aluminum indium nitride Al3InN4 [P-43m] / MACE-MPA-0 (machine-learned potential) / B0 186 GPa
In4Cu2Ag2Pd3Ni5 [Cm] / SevenNet-0 (machine-learned potential) / B0 123 GPa
lanthanum yttrium niobium oxide LaY2NbO7 [Cmcm] / SevenNet-0 (machine-learned potential) / B0 127 GPa
lead titanium tin oxide Pb2TiSnO6 [I4mm] / MACE-MPA-0 (machine-learned potential) / B0 76 GPa
TaVC [P3m1] / MACE-MPA-0 (machine-learned potential) / B0 248 GPa
Zn3Cd2S3Te2 [R3m] / PET-OMat-S (machine-learned potential) / B0 48 GPa
Cd3HgZn2Te6 [P1] / Stillinger-Weber (force field) / B0 46 GPa
L12 PdAu3 [Pm-3m] / PBE / B0 145 GPa
intermetallic TaNb [Pm-3m] / SevenNet-l3i5 (machine-learned potential) / B0 185 GPa
alpha′-digallium trisulfide [Cc] / PBE / B0 30 GPa; vs observed: bulk modulus = 47 GPa (powder, high-pressure X-ray diffraction)
intermetallic MgIn [R-3m] / PBEsol / B0 46 GPa
gallium aluminum antimonide GaAlSb2 [Cm] / PET-OMAD-S (machine-learned potential) / B0 48 GPa
titanium platinum silicide TiPtSi2 [Pmn21] / MACE-MPA-0 (machine-learned potential) / B0 147 GPa
intermetallic AgCu6 [C2/m] / PET-OMAD-S (machine-learned potential) / B0 147 GPa
intermetallic MnCoCuAl [P4mm] / PBE (remark: not the ground state) / B0 141 GPa
NaBiZr2O6 [C2/m] / MACE-MPA-0 (machine-learned potential) / B0 55 GPa
Ir3Co3Al2 [P-6m2] / MACE-MPA-0 (machine-learned potential) / B0 215 GPa
AgCu3SO [R3m] / r2SCAN / B0 61 GPa
bcc indium metal / PBE / B0 34 GPa; vs observed: In (tetragonal, I4/mmm): bulk modulus = 41.1 GPa (298 K)
lutetium(III) nitride [Fm-3m] / PET-MAD-S 1.6 (machine-learned potential) / B0 166 GPa
GaAlInSc2N5 [Cm] / PET-OMAD-S+D3(BJ) (machine-learned potential) / B0 204 GPa
Ga3PAsSb [Cm] / PET-MAD-S 1.6 (machine-learned potential) / B0 62 GPa
Ag2MgGeTeS3 [Cc] / PET-MAD-S 1.6+D3(BJ) (machine-learned potential) / B0 48 GPa
zinc-blende cadmium(II) telluride [F-43m] / PBEsol / B0 41 GPa; vs observed: bulk modulus = 42.9 GPa
Rb2BiSbAl2O7 [P3m1] / SevenNet-0 (machine-learned potential) / B0 39 GPa
indium gallium antimonide InGa3Sb4 [P-43m] / SevenNet-l3i5 (machine-learned potential) / B0 29 GPa
tantalum niobium nitride TaNbN2 [Amm2] / PET-OMat-S (machine-learned potential) / B0 332 GPa
MoSiC2 [P63mc] / PBE / B0 211 GPa
intermetallic Pt2Pd3 [C2/m] / EAM (force field) / B0 254 GPa
SrZrPd2Sb2 [R3m] / SevenNet-0 (machine-learned potential) / B0 58 GPa
niobium vanadium carbide NbVC [P21/m] / SevenNet-0 (machine-learned potential) / B0 177 GPa
platinum palladium germanide PtPdGe2 [Pmc21] / PET-OMAD-S (machine-learned potential) / B0 145 GPa